Computed values

- Zr2CN in #123, neutral point defect V_C, 32-atom cell, from the pure elements: GGA-PBE (remark: doubtful: it includes the strain energy of another functional's geometry) E_f 1.18 eV
- NbZr2C2N in #164, (10-10) face, 8.4 Å film: GGA-PBEsol surface formation energy 3.54 J m-2
- GeSi2N4 in I-42d, In substituting for Si, 12.5% In: DFT-LDA M_tot per cell 0.994 μ_B, maximum spin magnetic moment on a single atom 0.064 μ_B
- indium bismuthide (InBi) in #129: GGA-PBE cell parameter a 4.978 Å, c 5.010 Å, mass per unit volume 8.661 g/cm3, average nearest-neighbor distance 3.179 Å, minimum nearest-neighbour distance 3.179 Å [expt.: a = 5 Å (tetragonal PbO (B10) type, X-ray diffraction)]
- Hf2LaNaO6 in #44: SevenNet-0 (machine-learned potential) mean atomic volume 13.5 Å^3/atom
- MgLiSn in F-43m, (110) surface, 9.0 Å film: r²SCAN+D3(BJ) workfunction 3.92 eV
- ordered Ge1.5Si1.5N4 in #166, neutral point defect V_Ge (4-fold site), 28-atom cell: GGA-PBEsol mean outward NN displacement Δr around the defect 0.163 Å, maximum host-atom displacement Δr_max 0.177 Å
- WTaS2Se2 in #156, point defect I_Se (next to 3 W), 1 in 8: PBE+D3(BJ) ΔE_sub 0.96 eV
- 1T-HfS2 in P-3m1, sheet, 3 layers: PBE+D3(BJ) theoretical band gap 1.09 eV [expt.: bulk HfS2 (CdI2-type layered hexagonal, P-3m1): band gap = 2.01 eV (single crystal, 300 K, optical absorption)]
- γ-titanium aluminide in #123, (101) face, 4.6 Å film: r²SCAN D(E) averaged from about 0.2 eV below to about 0.2 eV above EF 1.410 states/eV per atom
- In4TeSe2S in P3m1, P substituting for Te, 1 in 4: PBE+D3(BJ) cell parameter a 4.044 Å, c 16.73 Å, average bond length at the dopant site (3 nearest neighbors) 2.519 Å, atomic volume change ΔΩ/Ω0 -2.439 %
- ordered Sn0.5Si0.5O2 in #5: DFT-LDA (remark: doubtful: it includes the strain energy of another functional's geometry) E_form -2.25 eV/atom
- BN in P-6m2, sheet, 3 layers: r²SCAN electron affinity (EA) 1.03 eV [expt.: BN (cubic, F-43m): electron affinity = -0.3 eV]
- bismuth(III) telluride (Bi2Te3) in #166, 2D slab, 1 layer: PBE+D3(BJ) theoretical Eg (direct) 1.272 eV [expt.: bulk Bi2Te3 (R-3m): smallest direct gap = 0.18 eV]
- bismuth antimonide (BiSb) in #160, (11-20) face, 4.5 Å film: LAK ionization potential (IP) 4.44 eV
- Al2BP3 in #119: HSE theoretical widest DOS gap near the Fermi level EF 1.572 eV, theoretical occupied-unoccupied gap 1.572 eV
- ZrHfPbSrO6 in #160: GGA-PBE hole effective mass (harmonic mean over directions) 1.579 m_0, ω_max(Γ) of the simulation cell 803.0 cm⁻¹
- Zr2Ti2NbN5 in C2/m: PET-MAD-S 1.6 (machine-learned potential) mean atomic volume 10.9 Å^3/atom
- diamond cubic Si in Fd-3m: GFN1-xTB (tight binding) bulk elastic modulus 84 GPa [expt.: bulk modulus = 97.8 GPa]
- NiTiGe2 in #31, (100) face, 3.9 Å film: r²SCAN D(E) averaged from about 0.2 eV below to about 0.2 eV above EF 0.460 states/eV per atom
- tantalum phosphide (TaP) in #187: GGA-PBEsol cell parameter a 3.283 Å, c 3.314 Å, mass per unit volume 11.38 g/cm3, average nearest-neighbor distance 2.518 Å, minimum nearest-neighbour distance 2.518 Å [expt.: TaP (I41md): density = 11.143 g/cm³ (X-ray)]
- γ-CuTi in #129, (100) face, 6.2 Å film: GGA-PBEsol surface formation energy 2.28 J m-2
- monoclinic LaTaO4 in P21/c: GGA-PBE theoretical widest DOS gap near the Fermi level EF 3.604 eV, theoretical occupied-unoccupied gap 3.604 eV
- Sn2CuAu in #164: PET-OMat-S (machine-learned potential) Hill-averaged shear modulus GH 27.18 GPa, Hill-averaged Young's modulus 72.59 GPa, elastic tensor component C11 98.04 GPa, elastic tensor component C12 56.70 GPa, elastic tensor component C13 54.71 GPa, elastic tensor component C33 139.5 GPa
- Al4GaInN6 in #8: GGA-PBEsol electron band mass 0.25 m_0
- NbYC2 in #166, neutral point defect V_Y, 28-atom cell: GGA-PBE D(E) averaged from about 0.4 eV below to about 0.4 eV above EF 0.341 states/eV per atom
- InBi2SbTe6, point defect S_Te (site 2 of 6) in a sheet, 1 in 12: MACE-MPA-0 (machine-learned potential) ΔE_sub -0.06 eV
- Pd3SrO4 in #223, neutral point defect Sr_Pd, 32-atom cell, from the pure elements: PET-OMat-S (machine-learned potential) E_f -3.04 eV
- Ni2MnAl in P4/mmm: GGA-PBEsol magnetization M 1.05 Bohr magnetons per atom
- Al2YN3 in #36, (110) face, 10.0 Å film: GGA-PBEsol average nearest-neighbor distance 1.922 Å, geometric slab thickness excluding atomic radii 8.431 Å, minimum nearest-neighbour distance 1.811 Å
- Mg2AsI in #156, (11-20) face, 4.1 Å film: HSE06@PBE electron affinity (EA) 3.40 eV
- SnSi5 in #156, point defect Mg_Si (site 2 of 5), 1 in 20: MACE-MPA-0 (machine-learned potential) ΔE_sub 0.90 eV